When tetragonal SnSrO3 (+0.75% axial strain in the [001] direction) is calculated with DFT (PBEsol), the electron effective mass is 0.29 m₀.

We ran PET-OMat-S (machine-learned potential) on CdO in #225 and found that its bulk modulus is 123 GPa. Measurements on it find a bulk modulus of 148 GPa (halite, static compression).

When AgI in #225 is calculated with DFT (PBEsol), the a is 5.985 Å, the density is 7.275 g cm⁻³, the ⟨d_NN⟩ is 2.992 Å, the shortest I–neighbor distance in the first coordination shell is 2.992 Å and the longest I–X distance (X = first-shell neighbor) is 2.992 Å. In the lab, AgI (iodargyrite, P63mc) shows a density of 5.5 g/cm³.

When brownmillerite-type In2Sr2O5 (+0.8% axial strain in the [100] direction) is calculated with r2SCAN meta-GGA, the cell volume per atom is 15.7 A^3/atom. Experimentally, unstrained In2Sr2O5 (Ima2) has a volume of 15.46 Å³/atom (diffraction).

We ran DFT (PBEsol) on Ni3Ru3Fe2 in #47 and found that its magnetic moment per atom is 0.77 μ_B/atom.

When Pb3S2Te in I4/mmm is calculated with PET-OMat-S (machine-learned potential), the cell volume per atom is 30.1 A^3/atom.

When MgCdGe2O4 in Pm is calculated with DFT (PBE) (remark: doubtful), the electron effective mass is 0.59 m₀.

When AgNa3H4O4 in #8 (-2.25% axial strain in the [010] direction) is calculated with RPBE (remark: doubtful), the orientationally averaged effective hole mass (harmonic average) is 2.694 m₀.

We ran HSE06 hybrid DFT on TiHfPbMgO6 in #216 and found that its calculated lowest direct band-gap energy E_dir is 3.116 eV.

We ran EAM (force field) on NiPdCo2 in #47 and found that its cell volume per atom is 12.2 A^3/atom.

When AlCoMnNb in #216 is calculated with DFT (PBE) (remark: doubtful: the gap is so narrow that the bands may be crossed or inverted), the calculated electronic band gap is 0.14 eV.

We ran DFT (PBEsol) on LaFe3B4O12 in R32 (+0.75% biaxial strain in the (0001) plane) (remark: not the ground state) and found that its cell volume per atom is 10.3 A^3/atom. Experimentally, unstrained LaFe3B4O12 (R32) has a volume of 10.09 Å³/atom (diffraction).

We ran DFT-LDA on MoWTe4 in #187 (+0.8% equibiaxial strain in (0001)) and found that its cell volume per atom is 24.1 A^3/atom.

When LiC in Immm (-1.2% biaxial strain in the (001) plane) is calculated with DFT (PBEsol), the strain energy per atom is 1.541 meV/atom and the mean in-plane stress (negative in compression) is -1.593 GPa.

When Si5Ge3 in P-43m (-2.4% biaxial strain in the (111) plane) is calculated with GFN1-xTB (tight binding), the strain energy per atom is 14.16 meV/atom and the mean in-plane stress (negative in compression) is -4.250 GPa.

We ran r2SCAN meta-GGA on ZrPd4AuZn2 in R-3m (at 5 GPa) and found that its DOS near E_F (about ±0.2 eV) is 0.513 states/eV per atom.

We ran WC on BiSnF in #187 and found that its cell volume per atom is 21.7 A^3/atom.

When SrSbP in #129 (+0.8% equibiaxial strain in (001)) is calculated with LAK, the strain energy per atom is 1.239 meV/atom and the mean in-plane stress (negative in compression) is 0.912 GPa.

When Sn2Pd3Ag3 in #25 is calculated with AM05, the cell volume per atom is 16.9 A^3/atom.

We ran r2SCAN meta-GGA on MnFe3B4 in Pm and found that its DOS near E_F (about ±0.2 eV) is 0.541 states/eV per atom, its spin polarisation near the Fermi level is -24.38 % and its maximum atom-resolved spin moment is 2.271 Bohr magnetons.

We ran DFT (PBEsol) on Ni2GeSi in #31 and found that its a is 3.372 Å, its lattice parameter b is 5.251 Å, its cell parameter along the c axis is 5.634 Å, its density is 7.262 g cm⁻³, its ⟨d_NN⟩ is 2.295 Å and its shortest Ge–neighbor distance in the first coordination shell is 2.334 Å.

When Pt6GeSb in I4mm is calculated with DFT-LDA (remark: doubtful: it includes the strain energy of another functional's geometry), the E_form is -0.13 eV atom⁻¹.

When Co3Rh in #65 (+3% shear, axes [001] and [010]) is calculated with DFT (PBE), the DOS near E_F (about ±0.2 eV) is 1.312 states/eV per atom, the spin polarisation near the Fermi level is -50.47 %, the maximum atom-resolved spin moment is 1.798 Bohr magnetons, the strain energy per atom is 4.718 meV/atom and the shearing stress is 4.280 GPa.

We ran r2SCAN+rVV10 on Hf2CS2 in #139 and found that its calculated electronic band gap is 0.00 eV.